Compound; Symmetry; System; measured; Theory; Remark; Result
TaCuO3; #167; -; -; MACE-MPA-0 (machine-learned potential); -; volume 11.4 Å³ per atom
In2PSb; #160; -; -; revTPSS; doubtful: it includes the strain energy of another functional's geometry; enthalpy of formation -0.04 eV atom⁻¹
NbHfN2; #187; -; -; PBE; -; "crystallographic density Dx 11.09 g/cm3; average nearest-neighbor distance 2.232 Å; a 3.051 Å; unit cell dimension c 5.560 Å; average distance from Hf to its 6 nearest neighbors 2.268 Å"
HfTiGe2Si2; P2; 2 + 2 superlattice; -; revPBE; -; volume 16.5 Å³ per atom
CdCl2; -; sheet, two layers, turned 180°, Cl over Cl; -; PBE+D3(BJ); -; ionization potential (IP) 7.98 eV
W4NbTa; #67; (2+2) SL; -; MACE-MPA-0 (machine-learned potential); -; enthalpy of formation -0.06 eV atom⁻¹
AuAgNaAs; #12; (2+2) SL; -; PBE; -; "average distance from Na to its 15 nearest neighbors 3.346 Å; average distance from Ag to its 15 nearest neighbors 3.248 Å"
SnSSe; -; two-dimensional crystal, bilayer, one layer rotated by 180°, S directly above S; -; HSE03; -; theoretical minimum vertical band gap 1.609 eV
ZnHgS2; Pmn21; -; -; GLLB-SC; -; theoretical energy band gap 1.44 eV
B1 hafnium(IV) carbide; -; -; -; MS2; -; electronic density of states near the Fermi level (within about 0.4 eV) 0.139 states/eV per atom
Mo (molybdenum); -; -; volume = 15.59 Å³/atom (diffraction); PBEsol; -; volume 15.4 Å³ per atom
MoS2 (molybdenum(IV) sulfide); -; two-dimensional crystal, 180°-twisted bilayer with S in the hollow position; -; HSE06; -; E_vac − E_CBM 4.05 eV
AgAuTa2Sc2; #8; -; -; r2SCAN; doubtful: it includes the strain energy of another functional's geometry; enthalpy of formation -0.09 eV atom⁻¹
W2Ti; #69; -; -; PBEsol; -; "a 3.138 Å; b-axis length 4.489 Å; unit cell dimension c 13.34 Å; crystallographic density Dx 14.69 g/cm3; average nearest-neighbor distance 2.711 Å; average distance from Ti to its 8 nearest neighbors 2.735 Å"
SiGeN2O; #8; (2+2) SL; -; PBE; -; me* 0.46 m_0
NbS2; -; sheet, two layers, turned 180°, S over S; -; PBE; -; workfunction 5.48 eV
RuSi2; #225; -; RuSi2 (phase not stated): formation enthalpy = -16 kcal/mol (298 K); PBEsol; -; enthalpy of formation -0.30 eV atom⁻¹
AlN; F-43m; -; "a = 4.37 Å (zincblende); AlN (hexagonal, P63mc): density = 3.26 g/cm³ (theoretical)"; r2SCAN; -; "a 4.370 Å; crystallographic density Dx 3.263 g/cm3; average nearest-neighbor distance 1.892 Å; average distance from Al to its 4 nearest neighbors 1.892 Å"
Pb2CSi; R3m; -; -; PET-MAD-S 1.6 (machine-learned potential); -; enthalpy of formation 1.06 eV atom⁻¹
CdCaCl4; #12; -; -; PBE+D3(BJ); -; enthalpy of formation -1.87 eV atom⁻¹
MoTeSe; P63mc; -; -; rev-vdW-DF2; -; mh* (harmonic average over directions) 1.160 m_0
GaAlIn2O6; #164; (2+2) SL; -; SevenNet-l3i5+D3(BJ) (machine-learned potential); -; volume 11.4 Å³ per atom
PtInNb6; #200; (1+1) SL; -; r2SCAN; -; enthalpy of formation -0.25 eV atom⁻¹
PtSe2 (platinum(IV) selenide); -; two-dimensional crystal; -; WC; -; theoretical energy band gap 1.36 eV
PbSnMn3V3; #156; (2+2) SL; -; PET-OMat-S (machine-learned potential); -; enthalpy of formation 0.13 eV atom⁻¹
Zn3Mg3SSe5; #8; (1+1) SL; -; r2SCAN; -; "average distance from Zn to its 4 nearest neighbors 2.464 Å; average distance from Mg to its 4 nearest neighbors 2.525 Å"
chalcopyrite CGSe; -; -; band gap = 1.68 eV (chalcopyrite, 300 K); B3LYP; -; theoretical energy band gap 1.42 eV
vacancy-ordered double perovskite cesium hexachlorostannate(IV); #225; -; -; r2SCAN; doubtful; mh* (harmonic average over directions) 1.881 m_0
AuTh; #63; -; -; PBEsol; -; enthalpy of formation -0.61 eV atom⁻¹
MoSe2 (molybdenum(IV) selenide); -; two-dimensional crystal, parallel-stacked bilayer, Se on top of Mo; -; PBE+D3(BJ); doubtful; E_vac − E_CBM 3.96 eV
Ti4Al2CN; P-6m2; 2 + 2 superlattice; -; PBE; -; volume 13.6 Å³ per atom
MoTe2 (molybdenum(IV) telluride); -; two-dimensional crystal, parallel bilayer, Te-on-Te stacking; -; rev-vdW-DF2; -; ionization potential (IP) 5.05 eV